Calculations on tetradymite (Bi2Te2S) (R-3m) with rVV10 (remark: without LO-TO splitting) yield a top zone-centre optical mode of 183 cm-1.
Calculations on tetragonal La-Au-Zn-Al compound LaAuZnAl2 (I-4m2) with PET-MAD-S 1.6 (machine-learned potential) (remark: without LO-TO splitting) yield a top zone-centre optical mode of 347 cm-1.
Calculations on tetragonal germanium diselenide (I41/amd) with HISS (remark: without LO-TO splitting) yield a top zone-centre optical mode of 178 cm-1.
With HISS, we obtain for trigonal Rh-In compound Rh2In3 (P-3m1) (-1.6% [0001] uniaxial strain) (remark: without LO-TO splitting) a top zone-centre optical mode of 213 cm-1.
Calculations on V2Al3 (C2/m) with hybrid DFT (HSE06) (remark: without LO-TO splitting) yield a top zone-centre optical mode of 380 cm-1.
Calculations on infinite-layer CuSrO2 (P4/mmm) with hybrid DFT (HSE06) (remark: without LO-TO splitting) yield a top zone-centre optical mode of 511 cm-1. Experiment gives CuSrO2 (Cmcm) a highest zone-centre phonon of 580 cm⁻¹ (single crystal, polarized far-infrared reflectivity fit).
Calculations on Rb3ClBr2 (P-3m1) with DFT-LDA (remark: without LO-TO splitting) yield a top zone-centre optical mode of 148 cm-1.
Calculations on tetragonal La2PtCuC (lanthanum platinum copper carbide) (P4/mmm) with DFT (PBEsol) (remark: without LO-TO splitting) yield a top zone-centre optical mode of 844 cm-1.
Calculations on 2H-tantalum(IV) sulfide (P63/mmc) ((0001) plane strained biaxially by -3%) with rev-vdW-DF2 (remark: without LO-TO splitting) yield a top zone-centre optical mode of 407 cm-1. In experiments on unstrained TaS2 (2H, P63/mmc), the highest zone-centre phonon is 400 cm⁻¹ (Raman spectroscopy).
Calculations on cubic Hg-Ni compound HgNi (Pm-3m) (-2.25% (001) biaxial strain, out-of-plane dimension fixed) with PET-MAD-S 1.6 (machine-learned potential) (remark: without LO-TO splitting) yield a top zone-centre optical mode of 201 cm-1.
With DFT-LDA, we obtain for wurtzite CdSe (P63mc) (remark: without LO-TO splitting) a top zone-centre optical mode of 197 cm-1.
With DFT (PBEsol), we obtain for tetragonal AgHg2InS4 (silver mercury indium sulfide) (I-42m) (remark: without LO-TO splitting) a top zone-centre optical mode of 298 cm-1.
Calculations on ε-iron (sheared by +0.75% between the [0001] and [1-100] axes) with vdW-DF2 (remark: without LO-TO splitting) yield a top zone-centre optical mode of 298 cm-1.
With GFN1-xTB (tight binding), we obtain for SnSi3 (P-4m2) (remark: without LO-TO splitting) a top zone-centre optical mode of 455 cm-1.
Calculations on hexagonal ordered Si0.5Sn0.5 (P-6m2) ((0001) plane strained biaxially by -2%) with DFT (r2SCAN) (remark: without LO-TO splitting) yield a top zone-centre optical mode of 451 cm-1.
With DFT (PBEsol), we obtain for rhombohedral Cd2InN (cadmium indium nitride) (R-3m) (remark: without LO-TO splitting) a top zone-centre optical mode of 351 cm-1.
With DFT (r2SCAN), we obtain for orthorhombic Zr4CN (Cmmm) ((010) plane strained biaxially by -1%) (remark: without LO-TO splitting) a top zone-centre optical mode of 595 cm-1.
Calculations on cubic Ba3MgO (barium magnesium oxide) (Pm-3m) with DFT (r2SCAN) (remark: without LO-TO splitting) yield a top zone-centre optical mode of 139 cm-1.
Calculations on orthorhombic Y2ScInN4 (yttrium scandium indium nitride) (Cmmm) (+2.4% (001) biaxial strain, out-of-plane dimension fixed) with DFT (PBEsol) (remark: without LO-TO splitting) yield a top zone-centre optical mode of 580 cm-1.
With DFT (PBEsol), we obtain for monoclinic La2Ag2O5 (lanthanum silver oxide) (C2/m) (P = 4 GPa) (remark: without LO-TO splitting) a top zone-centre optical mode of 571 cm-1.
With DFT (r2SCAN), we obtain for Heusler AlCo2Ta ((001) plane strained biaxially by -1.5%) (remark: without LO-TO splitting) a top zone-centre optical mode of 340 cm-1.
Calculations on BaRh3B2 (P6/mmm) (+1% biaxial strain in the (0001) plane) with DFT (r2SCAN) (remark: without LO-TO splitting) yield a top zone-centre optical mode of 539 cm-1.
Calculations on In4AlP4As (Imm2) (+1.5% biaxial strain in the (010) plane) with PET-OMAD-S (machine-learned potential) (remark: without LO-TO splitting) yield a top zone-centre optical mode of 380 cm-1.
Calculations on Ti3InN (Pm-3m) (+1% biaxial strain in the (001) plane) with DFT (PBEsol) (remark: without LO-TO splitting) yield a top zone-centre optical mode of 625 cm-1.
With DFT-LDA, we obtain for trigonal Ag2ZrP2 (silver zirconium phosphide) (P-3m1) (remark: without LO-TO splitting) a top zone-centre optical mode of 306 cm-1.
With WC, we obtain for cubic ordered Mg0.5Zn0.5Y (Fm-3m) (remark: without LO-TO splitting) a top zone-centre optical mode of 242 cm-1.
Calculations on monoclinic PbBa2GeO6 (P21) with MACE-MPA-0 (machine-learned potential) (remark: without LO-TO splitting) yield a top zone-centre optical mode of 715 cm-1.
With PET-OMat-S (machine-learned potential), we obtain for orthorhombic Sc2AlN3 (scandium aluminum nitride) (Pmmm) (remark: without LO-TO splitting) a top zone-centre optical mode of 720 cm-1.
Calculations on MgGa2Se4 (R-3m) (on the lattice of MgAl2Se4) with HSE06+D3 (remark: without LO-TO splitting) yield a top zone-centre optical mode of 335 cm-1.
Calculations on orthorhombic ordered InP0.8As0.2 (Imm2) with DFT (PBEsol) (remark: without LO-TO splitting) yield a top zone-centre optical mode of 330 cm-1.
With HSEsol, we obtain for tetragonal Ba-Ca-Cd compound BaCa4Cd (P4/mmm) ((001) plane strained biaxially by -3%) (remark: without LO-TO splitting) a top zone-centre optical mode of 152 cm-1.
Calculations on Cd4Zn2Se5Te (P3m1) (at 2 GPa) with DFT (r2SCAN) (remark: without LO-TO splitting) yield a top zone-centre optical mode of 232 cm-1.